{"formula": "InAgRh2", "sg": "P4/mmm, #123", "case": "fixed Rh2ZnIn cell", "xc": "SCAN+rVV10", "calculated bandgap [eV]": 0.00}
{"formula": "ScYCa4Te6", "sg": "C2/m, #12", "xc": "DFT (r2SCAN)", "volume per atom [A^3/atom]": 30.3}
{"formula": "Ga6InAs5Sb2", "sg": "Imm2, #44", "case": "pressure: 3 GPa", "xc": "DFT (r2SCAN)", "lattice parameter a [angstrom]": 4.083, "b-axis length [angstrom]": 4.092, "cell parameter along the c axis [angstrom]": 40.47, "density ρ [g/cm³]": 5.654, "average nearest-neighbour interatomic distance [angstrom]": 2.484, "minimum first-shell distance around Ga [angstrom]": 2.444}
{"formula": "Mg2SCl2", "sg": "P-3m1, #164", "xc": "CAM-B3LYP", "calculated bandgap [eV]": 8.11}
{"formula": "MgBeGe2P4", "sg": "I-4", "case": "-3.6% biaxial strain in the (001) plane", "xc": "hybrid DFT (HSE06)", "calculated E_g^dir [eV]": 2.070, "elastic strain energy [meV per atom]": 22.24, "mean in-plane stress (negative in compression) [GPa]": -5.279}
{"formula": "AlSiCN", "sg": "P3m1, #156", "case": "biaxially strained by +3% in the (11-20) plane", "xc": "DFT (PBEsol)", "elastic strain energy [meV per atom]": 26.73, "mean in-plane stress (negative in compression) [GPa]": 13.33}
{"formula": "monoclinic wolframite NbScO4", "xc": "PET-OMAD-S (machine-learned potential)", "modulus of rigidity (Hill average) [GPa]": 60.74, "Hill-averaged Young's modulus [GPa]": 162.4, "maximum zone-centre vibrational frequency of the computational cell [cm⁻¹]": 794.3, "ν_VRH": 0.337, "longitudinal wave speed c_L in a polycrystal [km/s]": 7.130, "S-wave velocity of the polycrystalline material [km/s]": 3.538}
{"formula": "In2K", "sg": "Imma, #74", "xc": "r²SCAN+SOC", "density of electronic states g(E) within roughly 0.2 eV on either side of the Fermi level [states/eV per atom]": 0.558}
{"formula": "Zn2MgO3", "sg": "P3m1, #156", "case": "pressure: 20 GPa", "measured": "Zn2MgO3 (alloy, P63mc): band gap = 3.99 eV (film, optical transmission)", "xc": "hybrid DFT (HSE06)", "calculated bandgap [eV]": 3.27}
{"formula": "Cu2RuW", "sg": "I-4m2, #119", "xc": "PET-OMat-S (machine-learned potential)", "volume per atom [A^3/atom]": 13.4}
{"formula": "Rb2CaPbO4", "sg": "P2/m", "xc": "DFT (PBEsol)", "S-wave velocity of the polycrystalline material [km/s]": 2.601, "elastic-constant Debye temperature T_D [K]": 337.6}
{"formula": "Sn2Ag2CaBa", "sg": "Imm2, #44", "case": "biaxially strained by -0.75% in the (100) plane", "xc": "hybrid DFT (HSE06)", "density of electronic states g(E) within roughly 0.2 eV on either side of the Fermi level [states/eV per atom]": 0.219, "elastic strain energy [meV per atom]": 0.825, "mean in-plane stress (negative in compression) [GPa]": -0.625}
{"formula": "Al2In3N2As3", "sg": "R3m, #160", "xc": "hybrid DFT (HSE06)", "remark": "doubtful: it includes the strain energy of another functional's geometry", "ΔH_f [eV per atom]": -0.20}
{"formula": "AgLuSrSe3", "sg": "Cmcm, #63", "case": "fixed SrLaAgSe3 cell", "xc": "DFT (r2SCAN)", "average nearest-neighbour interatomic distance [angstrom]": 2.770, "average nearest-neighbor distance at the 6-coordinate Lu site [angstrom]": 2.950}
{"formula": "LuCsO2", "sg": "P6_3/mmc, #194", "case": "fixed RbLuO2 cell", "xc": "DFT (PBEsol)", "low-frequency dielectric constant": 14.9}
{"formula": "AlGaNAs", "sg": "P3m1, #156", "case": "pressure: 6 GPa", "xc": "LDA+SOC", "density of electronic states g(E) within roughly 0.2 eV on either side of the Fermi level [states/eV per atom]": 0.141}
{"formula": "Ba2LaPdO6", "sg": "Fm-3m", "xc": "MACE-MPA-0 (machine-learned potential)", "modulus of rigidity (Hill average) [GPa]": 42.38, "Hill-averaged Young's modulus [GPa]": 111.6, "elastic modulus C11 [GPa]": 187.7, "elastic modulus C12 [GPa]": 57.94, "elastic modulus C44 [GPa]": 31.67, "ν_VRH": 0.316}
{"formula": "ZnSe", "sg": "R3m", "case": "+2% biaxial strain in the (0001) plane", "measured": "unstrained ZnSe (F-43m): volume = 22.76 Å³/atom (diffraction)", "xc": "DFT (r2SCAN)", "volume per atom [A^3/atom]": 23.4}
{"formula": "Zn2CaPCl3", "sg": "Pm, #6", "case": "fixed CaZn2PBr3 cell", "xc": "DD-PBE0", "calculated E_g^dir [eV]": 4.021}
{"formula": "AlAgS2", "sg": "P-4m2, #115", "case": "pressure: 1.5 GPa", "measured": "AlAgS2 (P3m1) at ambient pressure: volume = 18.14 Å³/atom (diffraction)", "xc": "PET-OMat-S (machine-learned potential)", "volume per atom [A^3/atom]": 21.1}
{"formula": "In2AuSc3", "sg": "P4/mmm, #123", "xc": "DFT (PBEsol)", "volume per atom [A^3/atom]": 20.8}
{"formula": "InSH", "sg": "P-6m2, #187", "xc": "WC", "volume per atom [A^3/atom]": 14.3}
{"formula": "delafossite GaAgO2", "sg": "R-3m, #166", "case": "pressure: 10 GPa", "measured": "GaAgO2 (α, R-3m) at ambient pressure: band gap = 2.4 eV", "xc": "M06-SX", "calculated bandgap [eV]": 2.63}
{"formula": "Ti4CN2", "sg": "I4/mmm", "xc": "hybrid DFT (HSE06)", "density of electronic states g(E) within roughly 0.2 eV on either side of the Fermi level [states/eV per atom]": 0.427}
{"formula": "Cu6Ni4ZrHf", "sg": "Immm, #71", "xc": "hybrid DFT (HSE06)", "volume per atom [A^3/atom]": 13.3}
{"formula": "VGe", "sg": "P2_13, #198", "xc": "DFT (PBEsol)", "density ρ [g/cm³]": 7.350, "average nearest-neighbour interatomic distance [angstrom]": 2.438, "lattice parameter a [angstrom]": 4.816, "average nearest-neighbor distance at the 13-coordinate V site [angstrom]": 2.755}
{"formula": "In3BAsSb3", "sg": "R3m", "xc": "DFT (PBEsol)", "elastic modulus C33 [GPa]": 112.5, "elastic modulus C44 [GPa]": 22.91, "ν_VRH": 0.304, "empirically predicted hardness H_V [GPa]": 3.545, "longitudinal wave speed c_L in a polycrystal [km/s]": 3.803, "S-wave velocity of the polycrystalline material [km/s]": 2.019}
{"formula": "NiCu2In", "sg": "P4/mmm", "case": "on the lattice of NiCu2Al", "xc": "TM", "total magnetic moment per atom [μB per atom]": 0.00}
{"formula": "Pt3Ta", "sg": "P4/mmm, #123", "xc": "EAM (force field)", "remark": "doubtful: it relaxed to a cell whose proportions differ from the given one's by over 8%", "B_0 [GPa]": 203}
{"formula": "Pb2FeMnLa", "sg": "I-4m2, #119", "xc": "HSE03", "remark": "not the ground state", "calculated bandgap [eV]": 0.00}
{"formula": "Al3PAs2", "sg": "Imm2, #44", "case": "pressure: 8 GPa", "xc": "DFT (r2SCAN)", "d_max from Al to its first coordination shell [angstrom]": 2.388, "relative change in volume ΔV/V_0 [%]": -7.967}
{"formula": "B3 AlP", "case": "biaxially strained by +3% in the (111) plane", "measured": "unstrained AlP (zincblende, F-43m): smallest direct gap = 3.62 eV (298 K)", "xc": "r²SCAN0", "calculated E_g^dir [eV]": 4.468}